Calculated properties

When a (110) slab of Ta2V3CN4 (I4/mmm) (6.3 Å slab) is calculated with r²SCAN, the density of states within about 0.2 eV of the Fermi level is 0.619 states/eV per atom.

Experiment gives InSe (R3m) a work function of 4.5 eV ((001) face, XPS secondary-electron cutoff). We ran r²SCAN on a (110) slab of B1 indium monoselenide (4.2 Å slab) and found that its work function is 5.09 eV.

We ran r²SCAN on the (10-10) surface of CoNi2Al3 (P-3m1) (14.0 Å film) (remark: doubtful: it includes the strain energy of another functional's geometry) and found that its surface energy is 2.23 J/m².

We ran GGA-PBE on Ga substituting for Si (8-fold site) in C49 TiSi2 (Cmcm) (under +1.5% of biaxial strain in the (010) plane, 12.5% Ga) and found that its lattice constant a is 3.600 Å, its lattice constant b is 13.53 Å, its lattice constant c is 3.632 Å, its mean distance from the doped site to its 8 nearest neighbours is 2.648 Å and its change in volume per atom is 0.759 %.

When an Al-on-Si substitution in GeSi2O6 (C2) (substituted fraction x = 1/8) is calculated with r²SCAN, the net spin moment of the cell is 1 μB and the largest spin moment on one atom is 0.192 μB.

When Sr3ZrTi2O9 (Cmmm) is calculated with DFT-LDA, the volume is 12.3 Å³ per atom.

We ran GGA-PBE on PtSiS (P2_13) and found that its lattice constant a is 5.841 Å.

We ran GGA-PBE on a Ge-on-Sn substitution (site 1 of 4) in Ag11CuSn4 (Pmm2) (25% Ge substitution) and found that its density of states within about 0.4 eV of the Fermi level is 0.257 states/eV per atom.

When a neutral Cr antisite on the W site (next to 4 C and 2 N) in CrW3C2N2 (Fmm2) (biaxially strained by -2.4% in the (001) plane (ordered-cell indices), supercell of 24 atoms, chemical potentials of the pure elements) is calculated with GGA-PBEsol, the defect formation energy is -0.17 eV.

When HfTaAlC (P-3m1) is calculated with GGA-PBE, the lattice constant a is 3.183 Å and the lattice constant c is 14.15 Å.

When a 2D slab of TiRhCl6 (C2) (1 monolayer) is calculated with PBE+D3(BJ) (remark: doubtful: the cell's symmetry or starting geometry may have kept it from a lower structure), the ionization potential is 5.28 eV.

When TiMoSi2 (P2_1/m) is calculated with GGA-PBE, the computed band gap is 0.00 eV.

When a 2D slab of tungsten dioxide (P6_3/mmc) (3 layers thick) is calculated with rev-vdW-DF2, the computed smallest direct gap is 1.624 eV.

We ran GGA-PBEsol on a neutral Ta vacancy in TaNbN (P31m) (27-atom cell) and found that its density of states within about 0.4 eV of the Fermi level is 0.384 states/eV per atom.

When a (110) slab of HfPdBi (I4mm) (11.9 Å slab) is calculated with r2SCAN+SOC, the computed band gap is 0.00 eV.

Measurements on SiO2 (amorphous) find an ionisation energy of 9.4 eV. When the (100) surface of SiO2 (Pna21) (5.1 Å film) is calculated with r²SCAN, the ionization potential is 8.81 eV.

When Ge substituting for Ga (site 2 of 4) in Ga4Al2As5N (Pm) (1 in 8) is calculated with GGA-PBEsol, the computed gap between filled and empty levels is 0.000 eV.

When a (010) slab of ordered Hf0.25Ti0.75N (C2/m) (7.6 Å slab) is calculated with r²SCAN, the density of states within about 0.2 eV of the Fermi level is 0.509 states/eV per atom.

We ran GGA-PBE on the neutral Ti self-interstitial in TiTaSi2 (R-3m) (relative to the pure elements, supercell of 28 atoms) and found that its defect formation energy is 0.51 eV.

When Hf2CoNi3Si4 (Cm) is calculated with GGA-PBEsol, the energy of formation is -0.82 eV per atom.

We ran GGA-PBE on a (11-20) slab of delafossite copper indium oxide (5.0 Å slab) and found that its ionization potential is 4.67 eV.

We ran PBE+D3(BJ) on a 2D slab of WMoS2Se2 (Pm) (2 layers thick) (remark: doubtful) and found that its electron affinity is 4.97 eV.

When a (100) slab of D022 TaPd3 (I4/mmm) (7.9 Å slab) is calculated with GGA-PBE, the work function is 4.68 eV.

We ran GGA-PBEsol on a (100) slab of LaNi2Ge2 (I4/mmm) (8.3 Å slab) and found that its density of states within about 0.2 eV of the Fermi level is 0.649 states/eV per atom.

We ran PW91 on a Ti-on-Hf substitution in C15 HfZn2 (substituted fraction x = 1/8) (remark: doubtful) and found that its density of states within about 0.4 eV of the Fermi level is 0.912 states/eV per atom.

In the lab, GeO2 (P3121) shows a band gap of 6.6 eV (hexagonal, quartz type). We ran HSE06@PBE on α-quartz germanium dioxide (P3_121) and found that its computed band gap is 5.52 eV.

We ran GGA-PBEsol on Ba2ZrSnO6 (P4/mmm) and found that its static permittivity is 30.6.

When Si substituting for Ga in InGa2N3 (I-4m2) (under +2% of biaxial strain in the (001) plane (on the ordered crystal's own axes), 1 in 10) is calculated with r²SCAN (remark: doubtful: it includes the strain energy of another functional's geometry), the substitution energy is -0.44 eV.

We ran r²SCAN on a N-on-O substitution in a sheet of thallium(I) oxide (25% N substitution) and found that its electron affinity is 4.43 eV.

When BaLaGaO4 (P212121) is measured, the volume is 15.42 Å³/atom (diffraction). When BaLaGaO4 (I4mm) is calculated with CHGNet 0.3.0 (machine-learned potential), the volume is 14.6 Å³ per atom.

We ran PET-OMat-S (machine-learned potential) on a neutral vacancy on the Ge sublattice (site 1 of 4) in ordered Ge0.8Si0.2 (C2/m) (Ge-rich environment, 30 atoms per supercell) and found that its defect formation energy is 2.72 eV.

When IrCoNiSi6 (Imm2) is calculated with r²SCAN, the density of states within about 0.4 eV of the Fermi level is 0.234 states/eV per atom.